r²SCAN+rVV10 predicts that Sn₂CdS₃ [I4/mmm, no. 139] has a cell volume per atom of 23.2 Å³ per atom.
SevenNet-0 (machine-learned potential) predicts that La₂ScAlO₆ [R3̄, no. 148] has a cell volume per atom of 12.3 Å³ per atom.
DFT (PBEsol) predicts that Ca₂Pd₆Ga [C2/m, no. 12] ([100] axis strained uniaxially by +2%) has a cell volume per atom of 17.7 Å³ per atom.
DFT (PBEsol) predicts that TaCrW₂C₃ [R3m, no. 160] (at 6 gigapascals) has a cell volume per atom of 10.6 Å³ per atom.
MACE-MPA-0 (machine-learned potential) predicts that Au₄Ga₃Bi₃ [P3m1, no. 156] (-1% biaxial strain parallel to (0001)) has a cell volume per atom of 24.1 Å³ per atom.
HSE06 hybrid DFT gives NbRu₂In [Fm3̄m, no. 225] a cell volume per atom of 15.7 Å³ per atom.
r2SCAN meta-GGA gives CrRh [Pmma, no. 51] a cell volume per atom of 12.7 Å³ per atom.
DFT (PBEsol) predicts that Ti₂Nb₂RuAl₇ [Imm2, no. 44] has a cell volume per atom of 15.4 Å³ per atom.
HSE12s gives VCo₂Pb [Fm3̄m, no. 225] (remark: doubtful) a cell volume per atom of 17.4 Å³ per atom.
DFT (PBEsol) gives YPt₂Al [P6₃/mmc, no. 194] a cell volume per atom of 18.2 Å³ per atom.
rev-vdW-DF2 gives BaSr₂S₃ [C2/c, no. 15] a cell volume per atom of 29.6 Å³ per atom.
AM05 predicts that pyrite-type PbO₂ [Pa3̄, no. 205] (+1% biaxial strain parallel to (001)) has a cell volume per atom of 13.1 Å³ per atom. Experimentally, unstrained PbO2 (P42/mnm) has a volume of 13.88 Å³/atom (diffraction).
DFT (PBEsol) gives CoRu₃Ni₃ [Imm2, no. 44] a cell volume per atom of 11.8 Å³ per atom.
DFT (PBEsol) predicts that Hg3WN4 [I-42m] has a cell volume per atom of 15.8 Å³ per atom.
PET-OMat-S (machine-learned potential) predicts that TiNi₂Pt [P4/mmm, no. 123] has a cell volume per atom of 13.0 Å³ per atom.
PET-OMat-S (machine-learned potential) predicts that Mo3Co4Ni5 [P4/mmm] (-2.25% uniaxial strain along [110]) has a cell volume per atom of 11.6 Å³ per atom.
HSE06+D3 gives Si₆H₁₂N₃OP [R3m, no. 160] a cell volume per atom of 13.0 Å³ per atom.
r2SCAN meta-GGA gives Sc9Al3O2 [P-3m1] (-3.6% uniaxial strain along [11-20]) a cell volume per atom of 18.0 Å³ per atom.
MACE-MPA-0 (machine-learned potential) gives Co2Pd3Fe [Pmm2] (-0.5% uniaxial strain along [001]) a cell volume per atom of 13.6 Å³ per atom.
PET-OMat-S (machine-learned potential) predicts that Sc2In2AlN5 [R3m] (at 20 GPa) has a cell volume per atom of 10.5 Å³ per atom.
PET-OMat-S (machine-learned potential) predicts that Co₃PtNi₂ [P2/m, no. 10] ([010] axis strained uniaxially by +1.5%) has a cell volume per atom of 11.9 Å³ per atom.
rev-vdW-DF2 predicts that dry ice (CO₂) (at 2 gigapascals) has a cell volume per atom of 12.5 Å³ per atom. In the lab, CO2 (Pa-3) at ambient pressure shows a volume of 14.82 Å³/atom (150 K, diffraction).
rev-vdW-DF2 gives As₈SeS₅Te₆ [Pm, no. 6] a cell volume per atom of 24.6 Å³ per atom.
DFT-LDA predicts that ReSTe [P63mc] has a cell volume per atom of 19.7 Å³ per atom. Experimentally, ReSTe (F-43m) has a volume of 21.19 Å³/atom (diffraction).
DFT (PBEsol) predicts that V5ReRu4 [P4/mmm] has a cell volume per atom of 13.2 Å³ per atom.
DFT-LDA predicts that XeC2O4F2 [C2/m] has a cell volume per atom of 14.8 Å³ per atom.
DFT (PBEsol) gives Ba4SiGe3 [Cm] a cell volume per atom of 31.2 Å³ per atom.
PET-OMat-S (machine-learned potential) gives Ba2NiP2 [I4/mmm] (at 2 GPa) a cell volume per atom of 29.9 Å³ per atom.
rVV10 gives PdSe₂ [P6₃/mmc, no. 194] a cell volume per atom of 21.9 Å³ per atom. Experiment gives PdSe2 (Pbca) a volume of 21.20 Å³/atom (diffraction).
DFT-LDA gives NbWAgCu [Pmm2, no. 25] a cell volume per atom of 15.0 Å³ per atom.
DFT (PBEsol) predicts that Sr₂VNbO₆ [C2/m, no. 12] (opposite spins on successive (010) layers) has a cell volume per atom of 12.0 Å³ per atom.
PET-OMat-S (machine-learned potential) gives AgCo₄ [I4/m, no. 87] (-1.5% biaxial strain parallel to (001)) a cell volume per atom of 12.1 Å³ per atom.